First-principles data

Q: What does HSEsol give for orthorhombic tridymite (silicon(IV) oxide) (C222$_{1}$, #20) (+2% [100] uniaxial strain)?
A: The computed smallest direct gap is 7.329 eV.
In experiments on unstrained SiO2 (P42/mnm), the optical gap is 8.75 eV (single crystal, 290 K, optical absorption threshold).

Task: estimate the GGA-PBEsol result for NbMo (Pm-3m) (-3% uniaxial strain along [110]).
Answer: density of states within about 0.2 eV of the Fermi level 0.574 states/eV per atom, mean Fermi velocity 8.441 10⁵ m/s, energy relative to the unstrained cell 10.85 meV/atom and uniaxial stress, positive in tension -6.669 GPa

Task: estimate the rev-vdW-DF2 result for SnGeSSe3 (P21/m) (+4.5% biaxial strain in the (100) plane, other dimensions held).
Answer: energy relative to the unstrained cell 37.70 meV/atom and mean in-plane stress, positive in tension 5.053 GPa

Q: What does SevenNet-0 (machine-learned potential) give for Al$_{12}$NbTa$_{3}$ (Im-3m, #229)?
A: The shear modulus (Hill average) is 17.14 GPa, the Young's modulus (Hill average) is 49.19 GPa, the elastic constant C11 is 144.8 GPa, the elastic constant C12 is 115.8 GPa, the elastic constant C44 is 19.16 GPa and the Poisson's ratio (Hill average) is 0.435.